Computed values

Formula & Space group & System & Functional & Remark & Result & experimental value \\
\hline
CaRhGe3 & I4mm & - & optB88-vdW & - & density of states within about 0.2 eV of the Fermi level 0.350 states/eV per atom & - \\
Al2Rh3La & P6/mmm, #191 & - & PBEsol & without LO-TO splitting & top optical phonon 395 cm⁻¹ & - \\
Ti5Al & P-6m2, #187 & P = 10 GPa & LAK & - & density of states within about 0.2 eV of the Fermi level 0.734 states/eV per atom & - \\
Li3Ba2Ge & R-3m, #166 & - & r2SCAN & doubtful: it relaxed to a cell whose proportions differ from the given one's by over 8% & volume 30 Å³ per atom & - \\
CaNi4O8 & R-3m & - & HSE03 & - & largest spin moment on one atom 1.731 μB & - \\
PtSi2 & Pnnm, #58 & - & TM & - & volume 16 Å³ per atom & - \\
Mg6TiO8 & Fm-3m & - & r2SCAN & - & volume 10 Å³ per atom & - \\
ordered SrZn1.5Cd0.5GeSi & C2, #5 & - & SOGGA & - & energy of formation -0.3 eV per atom & - \\
ordered Sc0.5In0.5N & Pmmm, #47 & - & r2SCAN & doubtful: two programs disagree under PBEsol & hole mass (harmonic mean over directions) 0.473 m_e & - \\
ordered In0.75Al0.25As & Pm, #6 & - & rMS-RPBEl & - & computed smallest direct gap 0.261 eV & - \\
AlKSbH & R3m, #160 & - & HSE06 & - & computed band gap 2.4 eV & - \\
Au2VNb & P4/mmm, #123 & - & PET-OMat-S (machine-learned potential) & - & volume 17 Å³ per atom & - \\
CsScS2 & P63/mmc & -3% uniaxial strain along [1-100] & MACE-MPA-0+D3(BJ) (machine-learned potential) & - & energy relative to the unstrained cell 5.225 meV/atom; uniaxial stress, positive in tension -2.181 GPa & - \\
monoclinic WMgO4 & - & -0.8% (001) biaxial strain & DD-r2SCANH & - & computed band gap 5.8 eV & unstrained WMgO4 (wolframite, monoclinic, P2/c): band gap 4.06 eV \\
Y2OH4 & R-3m & - & r2SCAN & - & energy of formation -1.4 eV per atom & - \\
ordered Mg0.75Cd0.25O & P-6m2, #187 & - & PBEsol & doubtful & hole mass (harmonic mean over directions) 0.994 m_e & - \\